orthorhombic ordered Ge0.125Si0.875(010) surface [Cmm2] (19.0 Å film, hydrogen-capped) was studied in PBE, where its computed band gap E_g equals 0.44 eV.

Within vdW-DF2, a sheet of graphite (C) [P63/mmc] (4 layers) is found to have a computed band gap E_g of 0.00 eV. Measurements on C (P63/mmc) find a band gap of 0.0 eV (film, 1 layer, electrical transport in field-effect transistors).

Within PBEsol, orthorhombic ordered In0.8Ga0.2Sb(100) surface [Imm2] (4.6 Å film) is found to have a computed band gap E_g of 1.02 eV. When bulk In0.8Ga0.2Sb (alloy, F-43m) is measured, the band gap is 0.23 eV (polycrystal, 300 K, electrical and optical).

Within PBEsol, the (100) face of tetragonal zirconium oxide (ZrO2) [P42/nmc] (3.6 Å film) is found to have a computed band gap E_g of 3.50 eV. When bulk ZrO2 (tetragonal, P42/nmc) is measured, the band gap is 5.8 eV.

Within HSE06@PBE, the (001) face of monoclinic lutetium niobate (LuNbO4) [P2/c] (10.4 Å film) is found to have a computed band gap E_g of 5.44 eV.

Within PBEsol, cubic Ag6AsPO8 [P23] is found to have a computed band gap E_g of 0.00 eV.

NaCl-type tin(II) selenide(110) surface (14.7 Å film) was studied in WC, where its computed band gap E_g equals 0.00 eV. In the lab, bulk SnSe (phase not stated) shows a band gap of 0.9 eV (indirect, bulk).

Within LDA, a slab cut parallel to the (0001) plane of Cu3Sn (about 9 Å thick, with Ga for the outermost Sn) is found to have a computed band gap E_g of 0.00 eV.